Simulation summary

Li3SO4F (space group P-43m) was studied in SevenNet-l3i5 (machine-learned potential), where its lowest ω<sub>opt</sub>(Γ) (< 0 if imaginary) equals -169.3 cm^-1. Within r²SCAN-L, MnCo<sub>3</sub> (space group P6<sub>3</sub>/mmc) (+2% biaxial strain in the (0001) plane) is found to have a density of states N(E) averaged over approximately E<sub>F</sub> ± 0.2 eV of 1.268 states/eV per atom, a spin polarization near E<sub>F</sub> of 59.89 % and a highest spin moment of any atom of 1.910 μB. Measurements on unstrained Co0.75Mn0.25 (alloy, Fm-3m) find an ordered moment of 0.6 μB (for Co, average moment). Within PET-OMat-S (machine-learned potential), Hg<sub>5</sub>Cd<sub>2</sub>Te<sub>7</sub> (space group R-3m) is found to have an atomic volume of 29.1 Å³ per atom. Within GGA-PBEsol, MgPbSn<sub>2</sub>Se<sub>4</sub> (space group P2/m) (+5.4% shear strain between [100] and [010]) is found to have a ΔE vs. the undeformed cell of 6.576 meV atom⁻¹ and a shear component of the stress tensor of 1.536 GPa.